{"formula": "trigonal GeBi₄Te₇", "sg": "P-3m1, No. 164", "case": "substitutional magnesium on the bismuth site (Mg_Bi) (site 1 of 2), substitution level 1/12", "xc": "rev-vdW-DF2", "substitution energy [eV]": -0.6}
{"formula": "ScTiCo2", "sg": "Fm-3m", "xc": "GGA-PBEsol", "remark": "doubtful", "magnetic moment [μB per atom]": 0.1}
{"formula": "rhombohedral YGaSe₂", "sg": "R3m, No. 160", "xc": "MACE-MPA-0 (machine-learned potential)", "shear modulus (Hill average) [GPa]": 26.00, "Young's modulus (Hill average) [GPa]": 60.86, "Poisson's ratio (Hill average)": 0.171, "longitudinal speed of sound in a polycrystal [km/s]": 3.579, "transverse speed of sound in a polycrystal [km/s]": 2.256, "elastic Debye temperature [K]": 250.4}
{"formula": "hexagonal Y₈Ru", "sg": "P-62m, No. 189", "case": "neutral ruthenium self-interstitial (Ruᵢ), calculated in a cell of 27 atoms", "xc": "HSE", "density of states within about 0.4 eV of the Fermi level [states/eV per atom]": 0.902}
{"formula": "trigonal KNaTeBr₆", "sg": "P312, No. 149", "xc": "GGA-PBEsol", "remark": "without LO-TO splitting", "highest zone-center phonon [cm⁻¹]": 198}
{"formula": "tetragonal Co₃PtNi₂", "sg": "I4₁/amd, No. 141", "xc": "r²SCAN", "volume [Å³ per atom]": 12}
{"formula": "BaIrGe", "sg": "P213", "case": "Ca substituting for Ba, 1 in 8", "xc": "GGA-PBEsol", "density of states within about 0.4 eV of the Fermi level [states/eV per atom]": 0.536}
{"formula": "cubic TiV₂Mo(110) surface", "sg": "F-43m, No. 216", "case": "slab thickness = 8.6 Å", "xc": "mBEEF", "remark": "doubtful: it includes the strain energy of another functional's geometry", "surface energy [J/m²]": 2.3}
{"formula": "tetragonal ZnSb₂", "sg": "P4₃2₁2, No. 96", "xc": "GGA-PBEsol", "volume [Å³ per atom]": 31}
{"formula": "tetragonal Li₂BeGeSe₄", "sg": "I-4, No. 82", "xc": "WC", "calculated band gap [eV]": 1.8}
{"formula": "tetragonal ordered Hf₀.₈Ti₀.₂N(001) surface", "sg": "I4/m, No. 87", "case": "slab thickness = 8.9 Å", "xc": "PET-OMat-S (machine-learned potential)", "surface energy [J/m²]": 1.1}
{"formula": "Na3Sn2F6Cl", "sg": "R-3c", "case": "Pb substituting for Sn, 1 in 4", "xc": "GGA-PBEsol", "substitution energy [eV]": 0.2}
{"formula": "rhombohedral GST124", "sg": "R3m, No. 160", "xc": "rev-vdW-DF2", "lattice constant a [Å]": 4.247, "lattice constant c [Å]": 42.59}
{"formula": "tetragonal copper aluminum diselenide(101) surface", "sg": "P4₂/m, No. 84", "case": "slab thickness = 4.2 Å", "xc": "r²SCAN", "surface energy [J/m²]": 0.4}
{"formula": "La3AlO6", "sg": "Cmc21", "xc": "evGW@r²SCAN", "calculated widest gap near the Fermi level [eV]": 7.556, "calculated gap between filled and empty levels [eV]": 7.556}
{"formula": "monoclinic AgCu₇", "sg": "P2/m, No. 10", "xc": "HSE", "density of states within about 0.4 eV of the Fermi level [states/eV per atom]": 0.224}
{"formula": "Fe2GaAl", "sg": "Fm-3m", "xc": "PBEsol+DMFT", "largest lasting moment of a d shell in the paramagnet [μB]": 0.627, "largest instantaneous moment of a d shell [μB]": 1.764}
{"formula": "monoclinic RuCo₂Ni₃Al₆(100) surface", "sg": "P2/m, No. 10", "case": "slab thickness = 12.1 Å", "xc": "r²SCAN", "magnetic moment [μB per atom]": 0.1}
{"formula": "beta-lead(II) oxide", "sg": "Pbcm, No. 57", "xc": "HSE", "calculated widest gap near the Fermi level [eV]": 2.855, "calculated gap between filled and empty levels [eV]": 2.855, "experiment": "band gap = 2.7 eV (orthorhombic, indirect)"}
{"formula": "triclinic U₃H₂O₁₀", "sg": "P-1, No. 2", "case": "substitutional nitrogen on the oxygen site (N_O) (site 5 of 5), substitution level 1/20", "xc": "GGA-PBEsol", "substitution energy [eV]": 5.3}
{"formula": "monoclinic Rb₂CaZn₂Se₄", "sg": "C2/m, No. 12", "xc": "HSE", "formation energy [eV per atom]": -1.3}
{"formula": "cubic tungsten dioxide", "sg": "Fm-3m, No. 225", "xc": "optB86b-vdW", "density of states within about 0.2 eV of the Fermi level [states/eV per atom]": 1.482, "mean Fermi velocity [10⁵ m/s]": 2.013}
{"formula": "monoclinic ordered GeS₀.₂₅Se₀.₇₅", "sg": "P2₁, No. 4", "case": "substitutional antimony on the selenium site (Sb_Se) (site 1 of 3), substitution level 1/12", "xc": "rVV10", "calculated widest gap near the Fermi level [eV]": 0.565, "calculated gap between filled and empty levels [eV]": 0.000, "experiment": "GeS0.25Se0.75 (alloy, Pnma): band gap = 1.27 eV (nanostructure, diffuse reflectance)"}
{"formula": "trigonal Ga₆TeSe₂S₃", "sg": "P3m1, No. 156", "case": "substitutional zinc on the gallium site (Zn_Ga) (site 3 of 6), substitution level 1/18", "xc": "LDA", "remark": "doubtful: it includes the strain energy of another functional's geometry", "substitution energy [eV]": 0.5}